crystal	symmetry	system	expt.	method	calculated band gap [eV]
tetragonal Ag2 Ga1 In1 Te4	I-4	pressurized to 2 GPa	AgGa0.5In0.5Te2 (alloy, I-42d): band gap = 1.16 eV (film, 295 K, optical absorption edge)	GW (G0W0 from HSE06)	1.5
hexagonal C2 Sb1 Zn1 Zr4	P-6m2	using the Zr4SnC2Sb cell parameters	-	PBEsol	0.0